Nb$_{2}$V$_{2}$CN$_{3}$ [Imm2], +3% uniaxial strain along [001] by r2SCAN+rVV10 => average volume per atom 10.0 A^3/atom
WZrS$_{2}$Te$_{2}$ [P$\bar{6}$m2] by r2SCAN+D3(BJ) => average volume per atom 23.8 A^3/atom
Li$_{3}$V$_{3}$NbO$_{8}$ [R$\bar{3}$m] by PBE (remark: not the ground state) => average volume per atom 10.1 A^3/atom
Rb$_{4}$Au$_{7}$Sn$_{2}$ [R$\bar{3}$m] by PET-OMat-S (machine-learned potential) => average volume per atom 31.8 A^3/atom [expt.: volume 29.88 Å³/atom (diffraction)]
Nb$_{3}$MoS$_{8}$ [Cm], +2.4% biaxial strain in the (100) plane by PBE+D3(BJ) => average volume per atom 18.8 A^3/atom
WReSe$_{4}$ [P$\bar{6}$m2], at 1 GPa by PBE+D3(BJ) => average volume per atom 19.2 A^3/atom
ScTaO$_{4}$ [P$\bar{4}$m2] by rSCAN => average volume per atom 10.5 A^3/atom
SrCaCd$_{4}$P$_{4}$ [C2/m] by PET-OMAD-S (machine-learned potential) => average volume per atom 22.4 A^3/atom